Calculations on AlGaMnTe3Se (P2) with r²SCAN+rVV10 yield a ρ_calc of 4.93 g/cc, an energy above the convex hull of competing phases of 10 meV atom⁻¹ and an energy of cohesion of 3.52 eV per atom. With r²SCAN, we obtain for CuO (P42/mmc) a maximum local magnetic moment of 0.58 μB, a μ_0M_s of 0.00 T and an E(lowest non-FM order) − E(FM) of -39 meV per magnetic atom. Measurements on CuO (C2/c) find an ordered moment of 0.65 μB (for Cu). With HSE06, we obtain for AlB2-type TiB2 (P6/mmm) a Heyd–Scuseria–Ernzerhof (HSE06) bulk modulus B of 274 GPa, a G_HSE06 of 280 GPa and an elastic modulus E at the HSE06 level of 626 GPa. Measurements on it find a bulk modulus of 237 GPa, a shear modulus of 230 GPa (300 K) and a Young's modulus of 551 GPa (hexagonal, ceramic, hot pressed). With r²SCAN+U, we obtain for IrMn2O6 (C2/m) a net magnetization of 0.56 μB/atom. With r²SCAN, we obtain for Zr6MnRu3Al2O2 (R-3m) a shear modulus of elasticity of 92 GPa and an E-modulus of 234 GPa. Calculations on ScZr2N3I2 (R3m) with r²SCAN+rVV10 yield an E_f of -1.71 eV per atom. With r²SCAN, we obtain for Al4Ge3 (Amm2) an E_f of 0.02 eV per atom. Calculations on OsFeO4 (I41md) with HSE06 fit to orders, Monte Carlo (remark: classical, and 1050 K with the quantum factor) yield a Néel point from a fit to magnetic orders with the HSE06 hybrid functional of 679 K. With r²SCAN, we obtain for TiLi6Si (Cmcm) an E_f of -0.12 eV per atom. Calculations on InMo6O6 (P-31m) with r²SCAN yield a ρ_calc of 6.81 g/cc, an energy of cohesion of 5.47 eV per atom and a N(E_F) of 0.187 per eV per atom. With r²SCAN, we obtain for MoGaCuO5 (P-1) a ρ_calc of 5.47 g/cc, an energy above the convex hull of competing phases of 26 meV atom⁻¹ and an energy of cohesion of 5.09 eV per atom. With r²SCAN, we obtain for breyite (CaSiO3) (P-1) an E_f of -3.26 eV per atom. Measurements on CaSiO3 (P-1) find a formation enthalpy of -1635 kJ/mol, or -3.389 eV/atom (298 K, Kubaschewski's thermochemical tables). Calculations on the TaLaON2 (011) surface (Ima2) with r²SCAN+rVV10 (remark: may be polar) yield a surface energy σ of 1.87 J m-2. With r²SCAN, we obtain for ScPdZnF7 (C2221) a theoretical minimum direct band gap of 2.14 eV. With r²SCAN+U, we obtain for CrAuF3 (C2/m) an E_f of -2.22 eV per atom. With r²SCAN+U, we obtain for Ir2NiO5 (Cc) a net magnetization of 0.00 μB/atom.